{"formula": "Na2PdS2", "sg": "Immm, No. 71", "xc": "PBEsol", "average volume per atom [Å3/atom]": 19}
{"formula": "Al3GaSeTe5", "sg": "Pm, No. 6", "xc": "r2SCAN+rVV10", "average distance from the Al site to its 6 nearest neighbors [angstrom]": 2.966}
{"formula": "SrHfO3 (strontium hafnate)", "sg": "R-3, No. 148", "xc": "HSE06", "average volume per atom [Å3/atom]": 15}
{"formula": "ZrMoTi2Si4", "sg": "Pm", "xc": "r2SCAN+SOC", "average volume per atom [Å3/atom]": 15}
{"formula": "AgBr3Pb", "sg": "Pm, No. 6", "xc": "HSEsol", "average volume per atom [Å3/atom]": 36}
{"formula": "MgTe4Zn3", "sg": "P-4m2, No. 115", "xc": "PET-OMAD-S+D3(BJ) (machine-learned potential)", "remark": "without LO-TO splitting", "highest phonon wavenumber at q = 0 (without LO–TO splitting) [cm^-1]": 304}
{"formula": "SSe3SnTa", "sg": "P3m1, No. 156", "xc": "LDA", "theoretical bandgap energy [eV]": 0.0}
{"formula": "Hf2CGe", "sg": "R3m", "xc": "HSE06", "remark": "doubtful: it includes the strain energy of another functional's geometry", "formation energy from the elements [eV/atom]": -0.9}
{"formula": "FNdS", "sg": "Cmme, No. 67", "xc": "HSE06", "maximum local spin moment [Bohr magnetons]": 2.938}
{"formula": "Co2Si2Zr", "sg": "Fmmm, No. 69", "xc": "LDA", "DOS within ~0.4 eV of E_F [states/eV per atom]": 0.600}
{"formula": "BaSe3", "sg": "P-421m", "case": "at 1 GPa", "xc": "optB88-vdW", "theoretical direct gap E_g,dir [eV]": 1.135, "experiment": "BaSe3 (P-421m) at ambient pressure: smallest direct gap 1.7 eV (powder, optical absorption edge)"}
{"formula": "InS (indium monosulfide)", "sg": "F-43m, No. 216", "xc": "optB88-vdW", "DOS within ~0.2 eV of E_F [states/eV per atom]": 0.593, "avg. Fermi velocity v_F [10⁵ m/s]": 4.557, "energy relative to the R-3m phase [meV atom⁻¹]": 264.0}
{"formula": "LiSbSr", "sg": "P4/nmm, No. 129", "xc": "PBEsol", "remark": "doubtful", "hole conductivity effective mass (directional harmonic mean) [m_e]": 0.263}
{"formula": "B2CrV", "sg": "Amm2, No. 38", "case": "P = 10 GPa", "xc": "HSE12s", "lowest zone-center optical phonon frequency (negative if imaginary) [cm^-1]": 300.8}
{"formula": "InLu2N4Sc", "sg": "P4/mmm, No. 123", "xc": "PBEsol", "formation energy from the elements [eV/atom]": -1.4}
{"formula": "K4SeTe", "sg": "P4/mmm, No. 123", "xc": "r2SCAN", "remark": "without LO-TO splitting", "highest phonon wavenumber at q = 0 (without LO–TO splitting) [cm^-1]": 146}
{"formula": "Cu2GaInSSe3", "sg": "P1, No. 1", "xc": "rMGGAC", "hole conductivity effective mass (directional harmonic mean) [m_e]": 0.527}
{"formula": "Lu4S4SeTe", "sg": "C2/m, No. 12", "xc": "r2SCAN+D4+SOC", "average volume per atom [Å3/atom]": 27}
{"formula": "Hf2TeSe", "sg": "Imma", "xc": "r2SCAN", "DOS within ~0.4 eV of E_F [states/eV per atom]": 0.579}
{"formula": "CaGa2S2Te2", "sg": "C2", "xc": "PBEsol", "formation energy from the elements [eV/atom]": -0.9}
{"formula": "CuRuCo4Ni4", "sg": "P2/m", "xc": "MACE-MPA-0 (machine-learned potential)", "average volume per atom [Å3/atom]": 11}
{"formula": "Ga2NSc6", "sg": "Fm-3m, No. 225", "case": "biaxially strained by +1% in the (001) plane, cell otherwise fixed", "xc": "PBEsol", "electrical resistivity at 300 K [μΩ-cm]": 54}
{"formula": "Ag2BGaS4", "sg": "I-4, No. 82", "xc": "r2SCAN", "hole conductivity effective mass (directional harmonic mean) [m_e]": 0.847}
{"formula": "Sn2TiZr5", "sg": "I4/mmm, No. 139", "xc": "GAM", "theoretical bandgap energy [eV]": 0.0}
{"formula": "Cd3S2Se4Zn3", "sg": "P3m1, No. 156", "xc": "optB86b-vdW+U", "m_e* [m_e]": 0.10}
{"formula": "ZnV2N4", "sg": "Fd-3m", "xc": "MACE-MPA-0 (machine-learned potential)", "average volume per atom [Å3/atom]": 10}
{"formula": "Hg2S2Se3Zn3", "sg": "R3m, No. 160", "xc": "PET-OMat-S (machine-learned potential)", "VRH shear modulus G [GPa]": 21.65, "modulus of elasticity (Hill average) [GPa]": 57.10, "C11 [GPa]": 83.44, "C12 [GPa]": 36.00, "C13 [GPa]": 33.81, "C33 [GPa]": 99.49}
{"formula": "RhAgCu4", "sg": "F-43m", "xc": "PBEsol", "remark": "without LO-TO splitting", "highest phonon wavenumber at q = 0 (without LO–TO splitting) [cm^-1]": 380}
{"formula": "NO2TiY", "sg": "I212121, No. 24", "xc": "MACE-MPA-0 (machine-learned potential)", "compression modulus [GPa]": 189}
{"formula": "SrPdGa3", "sg": "I4mm", "xc": "HSE06", "average volume per atom [Å3/atom]": 21}
{"formula": "LuAuGe", "sg": "P63mc", "case": "+2% uniaxial strain along [1-100]", "xc": "optB88-vdW", "DOS within ~0.2 eV of E_F [states/eV per atom]": 0.175}
{"formula": "YZnNiGe2", "sg": "I-4m2", "xc": "HSE06", "lowest zone-center optical phonon frequency (negative if imaginary) [cm^-1]": 66.89}